Formula; Space group; System; Method; Remark; Result; observed
B1 beryllium telluride; -; -; PBE; -; "electronic density of states near the Fermi level (within about 0.2 eV) 0.252 states/eV per atom; average band velocity magnitude at E_F 6.820 10⁵ m/s; energy relative to wurtzite 438.7 meV atom⁻¹"; -
Sn2AlBiO6; Fm-3m; at 6 GPa; PBEsol; -; electronic density of states near the Fermi level (within about 0.2 eV) 0.025 states/eV per atom; -
zinc silicon nitride; P-6m2; under 2 GPa; PBE; -; "electronic density of states near the Fermi level (within about 0.2 eV) 0.378 states/eV per atom; average band velocity magnitude at E_F 3.687 10⁵ m/s"; -
antiperovskite Ca₃OSn; -; -; optB86b-vdW; -; volume 22.1 Å3/atom; volume 22.59 Å³/atom (diffraction)
Pt₂RbS₃; R-3m; -; r2SCAN; -; computed smallest direct gap 1.449 eV; -
AgZn; P4/mmm; initial structure: P4/mmm; revPBE+D3(BJ); -; "electronic density of states near the Fermi level (within about 0.2 eV) 0.236 states/eV per atom; average band velocity magnitude at E_F 14.62 10⁵ m/s"; -
InGaAlN3; Cm; +2.4% biaxial strain in the (010) plane, other dimensions held; HSE06@PBE; -; computed smallest direct gap 1.866 eV; -
alpha-zirconium nitride chloride; -; -; r2SCAN; doubtful; electron effective mass m* 0.55 m₀; -
W5Mo2; Fmmm; -; PBE; without LO-TO splitting; top zone-centre optical mode 243 cm-1; -
ordered In₀.₇₅Ga₀.₁₂₅Al₀.₁₂₅N; Pm; under 6 GPa; GFN1-xTB (tight binding); -; volume 15.1 Å3/atom; -
GaK₂Li₃O₄; P2₁/c; -; HSE06@PBE; -; computed smallest direct gap 5.097 eV; -
ReO3-type tungsten trioxide; -; +1% (001) biaxial strain; PET-OMat-S (machine-learned potential); without LO-TO splitting; top zone-centre optical mode 615 cm-1; -
RuPO3; -; sheet; PBE; -; "electronic density of states at the Fermi level N(E_F) 0.381 states/eV per atom; spin polarization P close to the Fermi level -36.69 %; largest local magnetic moment (spin contribution) 0.624 Bohr magnetons"; -
Fe₃Mn; R-3m; +1% (11-20) biaxial strain; PBEsol; -; volume 11.0 Å3/atom; -
RuSn₂; P4₂/mnm; -; RPBE; without LO-TO splitting; top zone-centre optical mode 236 cm-1; -
TaMoS2Se2; P3m1; -; vdW-DF2; doubtful: it includes the strain energy of another functional's geometry; ΔH_f -0.74 eV per atom; -
ordered W₀.₃₇₅Mo₀.₆₂₅N; Cm; under biaxial strain of +2% in the (001) plane, other dimensions fixed; PBEsol; -; "mean NN distance 2.161 Å; minimum first-shell coordination distance d_min of W 2.118 Å; maximum first-shell W–neighbour separation r_max 2.251 Å"; -
rhombohedral BiFeO3; R3c; +3.6% biaxial strain in the (0001) plane, other dimensions held; PBEsol; -; "largest local magnetic moment (spin contribution) 3.519 Bohr magnetons; energy difference ΔE with respect to the unstrained lattice 32.04 meV atom⁻¹; average in-plane stress (tensile positive) 10.70 GPa; directionally averaged hole effective mass (harmonic mean) 3.720 m₀"; unstrained BiFeO3 (perovskite, R3c): ordered moment 3.7 μB (for Fe, neutron diffraction)
ilmenite CdSnO3; R-3; +3% uniaxial strain along [0001]; GLLB-SC; doubtful; directionally averaged hole effective mass (harmonic mean) 3.212 m₀; -
TaNbCN; Cm; -2.4% uniaxial strain along [100]; PBE; -; volume 11.1 Å3/atom; -
AlGa₂P₃; I-4m2; -1.5% (001) biaxial strain; PBE; -; "energy difference ΔE with respect to the unstrained lattice 4.063 meV atom⁻¹; average in-plane stress (tensile positive) -2.041 GPa"; -
titanium dioxide; P3₂21; -; Buckingham (force field); -; ΔE relative to P3121 0.00 meV atom⁻¹; -
Cl₆TeTl₂; Fm-3m; -0.75% (001) biaxial strain; PW91; -; computed bandgap 2.13 eV; -
orthorhombic barium metaplumbate; -; +1% uniaxial deformation along [100]; LDA; doubtful: the gap is so narrow that the bands may be inverted; directionally averaged hole effective mass (harmonic mean) 1.687 m₀; -
MnPb; P213; -; PBE; doubtful: it includes the strain energy of another functional's geometry; ΔH_f 0.51 eV per atom; -
Ta2MoOs; Fm-3m; +3% biaxial strain in the (001) plane, other dimensions held; PBE; -; "mean NN distance 2.830 Å; minimum first-shell coordination distance d_min of Mo 2.830 Å; maximum first-shell Mo–neighbour separation r_max 2.830 Å"; -
LaFeO3; R-3c; spins alternating (0001) planes; PBEsol; -; computed bandgap 0.44 eV; -
TaAl2; Fm-3m; on the lattice of MoAl2; AM05; -; computed bandgap 0.00 eV; -
Hf₂Si₄VZr; Pmmm; under 12 GPa; PBE; -; electronic density of states near the Fermi level (within about 0.2 eV) 0.576 states/eV per atom; -
La3Pb; Pm-3m; -; MACE-MPA-0 (machine-learned potential); -; "Voigt–Reuss–Hill shear modulus 21.06 GPa; polycrystalline Young's modulus (Hill) 53.26 GPa; elastic stiffness coefficient c11 53.87 GPa; elastic stiffness coefficient c12 29.59 GPa; elastic stiffness coefficient c44 30.45 GPa; ν (Hill average) 0.264"; -
MoNbTe₄; P-6m2; under biaxial strain of +3.6% in the (0001) plane, other dimensions fixed; rev-vdW-DF2; -; computed bandgap 0.00 eV; -
WMoB4; R-3m; -0.75% biaxial strain in the (10-10) plane; PBEsol; -; "electronic density of states near the Fermi level (within about 0.4 eV) 0.276 states/eV per atom; energy difference ΔE with respect to the unstrained lattice 2.707 meV atom⁻¹; average in-plane stress (tensile positive) -5.898 GPa"; -